Calculated properties

We ran DFT (PBE) on BiLaO6Ti2 in R32, #155 and found that its formation energy is -2.61 eV per atom.

We ran r2SCAN meta-GGA on ordered W0.6Mo0.4 in C2/m, #12 ((001) biaxial strain, ε = -1.6%) and found that its a is 9.850 angstrom, its lattice parameter b is 3.114 angstrom, its lattice parameter c is 7.056 angstrom, its D_calc is 15.88 g/cm³, its avg. NN distance r_NN is 2.704 angstrom and its d_min(W–first shell) is 2.703 angstrom.

We ran DFT (PBE) on Ru2TaTi in P4/mmm, #123 and found that its near-Fermi-level density of states (DOS, window half-width ≈ 0.2 eV) is 0.769 states/eV per atom and its mean magnitude of the group velocity on the Fermi surface is 3.179 10⁵ m/s.

We ran DFT (PBEsol) on Ge2Si2TaW in C2/m, #12 ((010) biaxial strain, ε = +2%) (remark: doubtful: the k-mesh, or the interpolation on it, may be too coarse) and found that its near-Fermi-level density of states (DOS, window half-width ≈ 0.2 eV) is 0.279 states/eV per atom.

We ran PBE0+D3(BJ)-ATM on GeO6Se2 in P2_1/c, #14 and found that its calculated VBM–CBM gap is 5.47 eV. When it is measured, the band gap is 5.27 eV (powder, optical diffuse reflectance).

We ran DFT (PBE) on Ta3NbO10 in Pmm2 (+1.5% biaxial strain in the (001) plane, other dimensions held) and found that its avg. NN distance r_NN is 1.957 angstrom, its d_min(Ta–first shell) is 1.948 angstrom and its longest Ta bond length in the first coordination shell is 2.509 angstrom.

We ran DFT-LDA on CdMgSe4Zn2 in P3m1, #156 and found that its volume per atom is 24.4 A^3/atom.

When B4V3 in Immm, #71 ((001) biaxial strain, ε = -1.6%) is calculated with DFT-LDA, the near-Fermi-level density of states (DOS, window half-width ≈ 0.2 eV) is 0.373 states/eV per atom, the energy relative to the unstrained structure is 9.665 meV/atom and the mean in-plane stress σ_∥ (positive = tensile) is -12.44 GPa.